[PET-MAD-S 1.6 (machine-learned potential)] NaAgO (F-43m), biaxially strained by +2% in the (001) plane, cell otherwise fixed: lowest ω_opt(Γ) (< 0 if imaginary) = 91.13 1/cm
[PET-OMat-S (machine-learned potential)] In2Al3As2Sb3 (Cm): lowest ω_opt(Γ) (< 0 if imaginary) = 38.66 1/cm
[MACE-MPA-0+D3(BJ) (machine-learned potential)] ordered Hg0.5Zn0.5S (P6_3mc), +1.6% strain applied along the [11-20] axis: lowest ω_opt(Γ) (< 0 if imaginary) = 26.58 1/cm
[SevenNet-l3i5 (machine-learned potential)] Al2BiAs (P-4m2): lowest ω_opt(Γ) (< 0 if imaginary) = 57.64 1/cm
[DFT-r2SCAN] LiCrRu2 (Fm-3m): lowest ω_opt(Γ) (< 0 if imaginary) = 110.5 1/cm
[PET-OMat-S (machine-learned potential)] C, sheet, -1.6% biaxial strain in its plane: lowest ω_opt(Γ) (< 0 if imaginary) = 857.7 1/cm
[MACE-MPA-0 (machine-learned potential)] La2YLuO6 (Pm): lowest ω_opt(Γ) (< 0 if imaginary) = 56.05 1/cm
[GFN1-xTB (tight binding)] ZrS2, sheet, -1% biaxial strain in its plane: lowest ω_opt(Γ) (< 0 if imaginary) = 172.0 1/cm
[DFT-PBE] ordered CdSe0.5Te0.5 (P3m1): lowest ω_opt(Γ) (< 0 if imaginary) = 30.19 1/cm
[SevenNet-l3i5+D3(BJ) (machine-learned potential)] lead zirconate titanate 50/50 (Pb2ZrTiO6) (Pmm2), relaxed from a Pmm2 structure: lowest ω_opt(Γ) (< 0 if imaginary) = -48.27 1/cm
[DFT-PBEsol] KBe2BO3F2 (R32): lowest ω_opt(Γ) (< 0 if imaginary) = 77.45 1/cm, mean electronic dielectric constant ε∞ = 2.221, mean long-wavelength refractive index = 1.490, birefringence Δn (ne − no) = -0.092 [measured: refractive index 1.487 (at 400 nm, in the basal plane), size of the birefringence 0.088 (at 400 nm, optically negative)]
[DFT-PBEsol] ordered AlP0.2As0.8 (I-4), (001) in-plane biaxial strain of -1.5%: lowest ω_opt(Γ) (< 0 if imaginary) = 109.6 1/cm
[PBE+D3(BJ)] wurtzite InP (P63mc), -1% biaxial strain in the (0001) plane: lowest ω_opt(Γ) (< 0 if imaginary) = 46.76 1/cm
[DFT (LDA)] SrSe (Fm-3m), +2.4% shear strain between [001] and [110]: lowest ω_opt(Γ) (< 0 if imaginary) = 142.2 1/cm, mean electronic dielectric constant ε∞ = 5.568, mean long-wavelength refractive index = 2.360 [measured: unstrained SrSe (Fm-3m): refractive index 2.22 (at 589 nm); unstrained SrSe (rock salt (B1), Fm-3m): electronic permittivity 4.33]
[MACE-MPA-0 (machine-learned potential)] CsInSe (Cmcm): lowest ω_opt(Γ) (< 0 if imaginary) = -72.95 1/cm
[DFT-PBEsol] Pb3S2Se (I4/mmm): lowest ω_opt(Γ) (< 0 if imaginary) = 27.20 1/cm
[DFT-r2SCAN] HfTe2I2, isolated sheet: lowest ω_opt(Γ) (< 0 if imaginary) = 41.32 1/cm
[DFT-PBEsol] ordered Si0.5Ge0.5 (Imm2), biaxially strained by -2.25% in the (100) plane, cell otherwise fixed: lowest ω_opt(Γ) (< 0 if imaginary) = 90.05 1/cm
[SevenNet-0 (machine-learned potential)] Sn4SSeTe2 (C2/m): lowest ω_opt(Γ) (< 0 if imaginary) = -64.79 1/cm
[DFT-PBE] lithium nitride hydride (Li4NH) (I4_1/a): lowest ω_opt(Γ) (< 0 if imaginary) = 181.2 1/cm, mean electronic dielectric constant ε∞ = 5.235, mean long-wavelength refractive index = 2.288, birefringence Δn (ne − no) = -0.146
[DFT-PBE] Pt5InSi (P4/mmm): lowest ω_opt(Γ) (< 0 if imaginary) = 60.58 1/cm
[SevenNet-0+D3(BJ) (machine-learned potential)] Pb2HfTiO6 (P4/mmm): lowest ω_opt(Γ) (< 0 if imaginary) = -196.6 1/cm
[GFN1-xTB (tight binding)] NbSi3C2Ge2 (P3m1): lowest ω_opt(Γ) (< 0 if imaginary) = 37.43 1/cm
[PET-OMAD-S (machine-learned potential)] Hg2Cd2S3Se (P3m1): lowest ω_opt(Γ) (< 0 if imaginary) = 21.29 1/cm
[Stillinger-Weber (force field)] Cd6STe5 (P-4m2): lowest ω_opt(Γ) (< 0 if imaginary) = 35.80 1/cm
[DFT-PBE] ordered Ge0.5Si0.5O2 (Cmmm): lowest ω_opt(Γ) (< 0 if imaginary) = 184.9 1/cm
[SevenNet-l3i5 (machine-learned potential)] GeSb2Se2Te2 (I-4m2): lowest ω_opt(Γ) (< 0 if imaginary) = -102.1 1/cm
[PBE+D3(BJ)] Ga4Te2SeS (P3m1): lowest ω_opt(Γ) (< 0 if imaginary) = 21.75 1/cm
[DFT-PBEsol] stibiocolumbite (SbNbO4), (001) in-plane biaxial strain of +1%: lowest ω_opt(Γ) (< 0 if imaginary) = 40.77 1/cm, mean electronic dielectric constant ε∞ = 6.228, mean long-wavelength refractive index = 2.496 [measured: unstrained SbNbO4 (stibiocolumbite, Pna21): refractive index 2.42 (at 589 nm, least principal value)]
[DFT-PBEsol] ordered Ga0.5Sc0.5N (P3m1), in the unit cell of GaAlN2: lowest ω_opt(Γ) (< 0 if imaginary) = 113.3 1/cm
[GFN1-xTB (tight binding)] gallium(III) arsenide (GaAs) (P6_3mc), in the unit cell of InAs: lowest ω_opt(Γ) (< 0 if imaginary) = 55.97 1/cm
[SevenNet-0 (machine-learned potential)] ordered AlP0.25As0.75 (Amm2): lowest ω_opt(Γ) (< 0 if imaginary) = 87.65 1/cm